In experiments on LaF3 (P-3c1), the volume is 13.69 Å³/atom (diffraction). At the DFT (r2SCAN) level, LaF3 (space group No. 176) shows a volume of 16 Å³/atom.
At the DFT (PBE) level, PbBrF (space group No. 129) shows a density of 6.90 g/cm³, an energy above competing phases of -6 meV/atom and a cohesive energy of 3.49 eV/atom.
At the r2SCAN+U level, Mn2V4O13 (space group No. 5) shows a density of 2.12 g/cm³ and an energy above competing phases of 46 meV/atom.
According to DFT (PBE), K2LiGaP2 (space group Ibam) has a calculated band gap of 1.5 eV.
At the DFT (r2SCAN) level, CsTcH8 (space group No. 160) shows a Bader charge of H of -0.23 e.
According to DFT (r2SCAN), LiRuO3 (space group No. 161) has a volume of 10 Å³/atom.
Experiment gives MnSe (Fm-3m) a formation enthalpy of -171.5 kJ/mol (α, 298.15 K). According to r2SCAN+rVV10, rock salt MnSe has a formation energy of -0.9 eV/atom.
According to DFT (r2SCAN), KBaBiCl6 (space group No. 163) has an electronic permittivity by r2SCAN of 2.94.
According to r2SCAN+rVV10, Y3RuI3 (space group No. 11) has a density of 5.63 g/cm³, an energy above competing phases of -9 meV/atom and a cohesive energy of 4.58 eV/atom.
According to PBEsol+U+V (U and V by linear response), CaCu2F7 (space group C2/c) (element: Cu) has a largest moment of an atom by PBEsol+U+V of 1.11 μB.
At the DFT (r2SCAN) level, Li2AgNbO4 (space group No. 31) shows a density of 4.51 g/cm³, an energy above competing phases of 63 meV/atom and a cohesive energy of 5.13 eV/atom.
According to DFT (PBE), Pu2RuPd (space group No. 123) has a formation energy of -0.3 eV/atom.
In the lab, Mn2VAl (Fm-3m) shows a saturation moment per atom of 0.455 μB (L2_1). According to DFT (PBE), full-Heusler Mn2VAl has a net magnetic moment of 0.5 μB/atom.
According to DFT (PBE), Ti4SiC5 (space group No. 87) has a formation energy of -0.4 eV/atom.
According to DFT (r2SCAN), cubic perovskite CsYbF3 has a density of 6.23 g/cm³, an energy above competing phases of 4 meV/atom and a cohesive energy of 4.66 eV/atom.
According to DFT (r2SCAN), CaAlOsO5 (space group No. 15) has a spin polarisation of a current along its best direction of 0.0 %, a largest altermagnetic splitting of 0.00 eV, a mean altermagnetic splitting of 0.000 eV and a lead of the best altermagnetic order over the best other of -16.2 meV per magnetic atom.